DFT results

r²SCAN+rVV10 predicts that the mercury manganese chloride HgMnCl4 (space group R-3m) has a calculated energy band gap of 2.15 eV.

HSE06 gives beta′-MoO3 a calculated energy band gap of 2.83 eV. In the lab, MoO3 (orthorhombic alpha-MoO3, Pnma) shows a band gap of 3.2 eV.

DD-r²SCANH with spin-orbit coupling gives the potassium gold selenide K3AuSe2 (space group R-3c) a calculated energy band gap of 4.09 eV.

HSE06 predicts that Zn(NH3)CO3 (space group Pna21) has a calculated energy band gap of 5.80 eV.

r²SCANh predicts that the strontium manganese phosphide SrMn2P2 (space group I4/mmm) has a calculated energy band gap of 1.17 eV.

r²SCAN+rVV10 predicts that HfTeSe4 (space group P2/m) has a calculated energy band gap of 0.95 eV.

r2SCAN predicts that the lead titanium oxide Pb3TiO5 (space group P1) has a calculated energy band gap of 2.24 eV.

r2SCAN gives Ge3Te4 (space group R-3m) a calculated energy band gap of 0.00 eV.